{"formula": "cubic CsSnI3", "sg": "Pm-3m", "xc": "B3PW91", "calculated smallest direct gap [eV]": 0.833}
{"formula": "ordered InTe0.5Se0.5", "case": "nanosheet", "xc": "LDA", "calculated smallest direct gap [eV]": 1.080}
{"formula": "stishovite (silicon(IV) oxide)", "sg": "P42/mnm", "xc": "PBEsol", "calculated smallest direct gap [eV]": 5.379, "measured": "optical gap 8.75 eV (single crystal, 290 K, optical absorption threshold)"}
{"formula": "CsCl-type CsI", "sg": "Pm-3m", "case": "-1.2% biaxial strain in the (110) plane", "xc": "HSE06@PBE", "calculated smallest direct gap [eV]": 4.679, "measured": "unstrained CsI (Pm-3m): band gap 6.37 eV"}
{"formula": "tetragonal ordered BaHf0.5Ti0.5O3", "sg": "P4/mmm", "case": "under an applied pressure of 8 GPa", "xc": "HSE06", "calculated smallest direct gap [eV]": 3.916}
{"formula": "rhombohedral Ga7PAs6", "sg": "R3", "case": "lattice parameters set to In7PAs6 values", "xc": "PBE0", "remark": "doubtful: the run may have ended in a false, metastable or unconverged electronic or spin state", "calculated smallest direct gap [eV]": 0.675}
{"formula": "cubic pyrochlore Nb2Pb2O7", "xc": "HSE06@PBE", "calculated smallest direct gap [eV]": 2.636}
{"formula": "TiSi2O6", "sg": "C2", "case": "+0.5% biaxial strain in the (100) plane", "xc": "HSE06", "calculated smallest direct gap [eV]": 6.078}
{"formula": "monoclinic ordered In0.5Al1.5O3", "sg": "Cm", "xc": "HSE06@PBE", "calculated smallest direct gap [eV]": 5.040}
{"formula": "cubic molybdenum(VI) fluoride", "xc": "LDA", "calculated smallest direct gap [eV]": 4.587}
{"formula": "YNbO4", "sg": "P-4m2", "xc": "GW (G0W0@PBEsol)", "calculated smallest direct gap [eV]": 3.291, "measured": "YNbO4 (C2/c): band gap 4.1 eV (powder, absorption edge and luminescence excitation)"}
{"formula": "Ga3AlPAs3", "sg": "Amm2", "case": "+0.8% uniaxial strain along [010]", "xc": "GLLB-SC", "calculated smallest direct gap [eV]": 1.310}
{"formula": "Mo2STe3", "sg": "P3m1", "xc": "rev-vdW-DF2", "calculated smallest direct gap [eV]": 0.565}
{"formula": "fluorite CdF2", "sg": "Fm-3m", "case": "-2% biaxial strain in the (111) plane", "xc": "GW (G0W0@PBE)", "calculated smallest direct gap [eV]": 6.115, "measured": "unstrained CdF2 (Fm-3m): smallest direct gap 8.4 eV"}
{"formula": "HfSSe", "case": "nanosheet", "xc": "LDA (VWN)", "calculated smallest direct gap [eV]": 1.443}
{"formula": "trigonal ordered CdS0.5Se0.5", "sg": "P3m1", "xc": "LDA", "calculated smallest direct gap [eV]": 0.403}
{"formula": "tetragonal MgNaSb", "sg": "P4/nmm", "case": "(001)-plane biaxial strain: -3.6%, cell clamped out of plane", "xc": "PBE+D2", "calculated smallest direct gap [eV]": 1.148}
{"formula": "trigonal ZnSnPbS3", "sg": "P3m1", "xc": "rev-vdW-DF2", "remark": "doubtful: the gap is so narrow that the bands may be crossed or inverted", "calculated smallest direct gap [eV]": 0.573}
{"formula": "CuAu-ordered GaP0.5As0.5", "case": "-2% biaxial strain parallel to (001)", "xc": "HSE06@PBE", "calculated smallest direct gap [eV]": 2.035, "measured": "GaP0.5As0.5 (alloy, F-43m): smallest direct gap 2.04 eV (polycrystal, 1e+17 carriers per cm³, 300 K, electroreflectance)"}
{"formula": "tetragonal ordered Ba0.5Sr0.5HfO3", "sg": "P4/mmm", "case": "+1% uniaxial strain parallel to [001]", "xc": "PBE0@PBE", "calculated smallest direct gap [eV]": 6.375}
{"formula": "orthorhombic Hf2LaNaSe6", "sg": "Amm2", "case": "lattice parameters set to NaLaHf2S6 values", "xc": "PBE", "remark": "doubtful: the gap is so narrow that the bands may be crossed or inverted", "calculated smallest direct gap [eV]": 0.300}
{"formula": "rhombohedral ordered Al0.5In0.5N", "sg": "R-3m", "xc": "WC", "calculated smallest direct gap [eV]": 2.058, "measured": "Al0.5In0.5N (alloy, wurtzite, P63mc): optical gap 2.56 eV (film, sputtered on sapphire, degenerate n-type 10^20-10^21 cm-3, Burstein-Moss shifted)"}
{"formula": "rutile hafnium(IV) oxide", "sg": "P42/mnm", "case": "+3% biaxial strain parallel to (001)", "xc": "PBE", "calculated smallest direct gap [eV]": 3.825, "measured": "unstrained HfO2 (monoclinic, P21/c): smallest direct gap 5.61 eV (powder, 300 K, diffuse reflectance)"}
{"formula": "orthorhombic ZrSi2O6", "sg": "C222", "xc": "PBE", "calculated smallest direct gap [eV]": 5.338}
{"formula": "hexagonal NbGaC2", "sg": "P63mc", "xc": "revPBE", "calculated smallest direct gap [eV]": 1.002}
{"formula": "orthorhombic ordered Hf0.5Zr0.5O2", "sg": "Pmmn", "case": "+3% strain along [010], no Poisson relaxation", "xc": "BLYP", "calculated smallest direct gap [eV]": 4.021}
{"formula": "anti-Ruddlesden–Popper Ca4As2O", "xc": "HSE06", "calculated smallest direct gap [eV]": 2.222}
{"formula": "6H-zinc monosulfide", "sg": "P63mc", "xc": "HSE06@PBE", "calculated smallest direct gap [eV]": 3.171, "measured": "band gap 3.84 eV (6H)"}
{"formula": "orthorhombic Ti2HfPb3O9", "sg": "Cmmm", "case": "under an applied pressure of 2 GPa", "xc": "r2SCAN", "calculated smallest direct gap [eV]": 2.507}
{"formula": "triclinic SnZnCu2S3Se", "sg": "P1", "case": "+3.6% uniaxial strain parallel to [010]", "xc": "PBEsol", "remark": "doubtful: the gap is so narrow that the bands may be crossed or inverted", "calculated smallest direct gap [eV]": 0.049}
{"formula": "tetragonal BiKGe2O6", "sg": "I-42m", "case": "lattice parameters set to KBiHf2O6 values", "xc": "r²SCAN+rVV10", "calculated smallest direct gap [eV]": 0.500}
{"formula": "SnHfSe4", "case": "nanosheet", "xc": "HSEsol", "remark": "doubtful: the gap is so narrow that the bands may be crossed or inverted", "calculated smallest direct gap [eV]": 0.902}